Calculated properties

compound  symmetry  case  experimental value  theory  remark  result
D019 Ni3Sn  -  -  -  LDA  -  density of states within about 0.2 eV of the Fermi energy 0.565 states/eV per atom
orthorhombic tungsten titanium carbide W3TiC4  Cmm2, No. 35  -  -  PBEsol  -  ρ(300 K) 38.3 μΩ·cm
SrCaO2  R-3m  -  -  PET-OMat-S (machine-learned potential)  without LO-TO splitting  ω_max(Γ) 429 cm-1
orthorhombic intermetallic CaYIr2Rh2  Imm2, No. 44  -  -  WC  -  density of states within about 0.4 eV of the Fermi energy 0.796 states/eV per atom
orthorhombic intermetallic Ti3Mo5  Fmmm, No. 69  -  -  HSEsol  -  theoretical band-gap energy 0.00 eV
cubic intermetallic ScPdCdZn  F-43m, No. 216  -  -  r2SCAN  -  density of states within about 0.2 eV of the Fermi energy 0.543 states/eV per atom; Fermi velocity averaged over the Fermi surface 5.781 10⁵ m/s; intraband plasma frequency ω_p (isotropic average) 5.362 eV; ⟨ρλ⟩ (orientational average) 10.69 10⁻¹⁶ Ω m²
triclinic palladium platinum tin sulfide PdPtSn2S8  P-1, No. 2  +2.4% biaxial strain in the (100) plane  -  PET-MAD-S 1.6+D3(BJ) (machine-learned potential)  -  E(ε) − E(0) 13.33 meV atom⁻¹; mean biaxial stress (tension positive) 4.179 GPa
tetragonal manganese rhodium arsenide Mn3RhAs  P-4m2, No. 115  -  -  LDA+SOC  -  net magnetization 0.00 μB/atom
HfZrCS  P-6m2  -  -  vdW-DF-C09  -  theoretical band-gap energy 0.00 eV
rhombohedral intermetallic Ti3Mo3IrAl  R3, No. 146  -  -  PBEsol  -  ρ(300 K) 95.4 μΩ·cm
tetragonal ordered AlP0.4As0.6  I-4m2, No. 119  -2% biaxial strain in the (110) plane  -  PBEsol  -  theoretical band-gap energy 1.14 eV
monoclinic intermetallic NbRh  P2/m, No. 10  at 3 GPa  NbRh (P4/mmm) at ambient pressure: volume 15.38 Å³/atom (diffraction)  r2SCAN  -  volume per atom 15.5 Å3/atom